Simulation summary

* Li$_{3}$GdP$_{2}$ (P$\bar{3}$m1): r2SCAN volume 16.4 Å³ per atom
* ZrNi$_{3}$ (R$\bar{3}$m): r2SCAN volume 12.8 Å³ per atom [measured: ZrNi3 (P63/mmc): volume = 13.13 Å³/atom (diffraction)]
* CePdF6 (P-31c): r2SCAN volume 15.9 Å³ per atom
* Fe$_{2}$Al (Pnma): r2SCAN volume 12.4 Å³ per atom
* BaCu$_{4}$Sn$_{2}$ (I4/mcm): r2SCAN volume 19.4 Å³ per atom
* SrCe$_{2}$S$_{4}$ (I$\bar{4}$2d): r2SCAN volume 23.9 Å³ per atom
* Cs$_{3}$HI$_{2}$ (P$\bar{3}$m1): r²SCAN+rVV10 volume 47.3 Å³ per atom
* NaBaAlF$_{6}$ (Pna2$_{1}$): r2SCAN volume 13.8 Å³ per atom [measured: volume = 13.93 Å³/atom (diffraction)]
* BaGaAs (Cm): r²SCAN+rVV10 volume 28.5 Å³ per atom
* La$_{2}$TcO$_{6}$ (P2$_{1}$/c): r2SCAN volume 14.8 Å³ per atom
* MnPdCu$_{14}$ (Amm2): r2SCAN volume 11.9 Å³ per atom
* zirconium(I) fluoride (R$\bar{3}$m): r²SCAN+rVV10 volume 16.3 Å³ per atom
* YSc$_{2}$PtAu$_{2}$In$_{3}$ (Amm2): r2SCAN volume 20.9 Å³ per atom
* BaPtIn2Ge (I4mm): r2SCAN volume 25.0 Å³ per atom
* La$_{2}$MnRhO$_{6}$ (C2/m): r²SCAN+U volume 12.3 Å³ per atom
* Sr$_{3}$ZnCoO$_{6}$ (P$\bar{1}$): r²SCAN+U volume 12.9 Å³ per atom [measured: Sr3ZnCoO6 (R-3c): volume = 13.04 Å³/atom (295 K, diffraction)]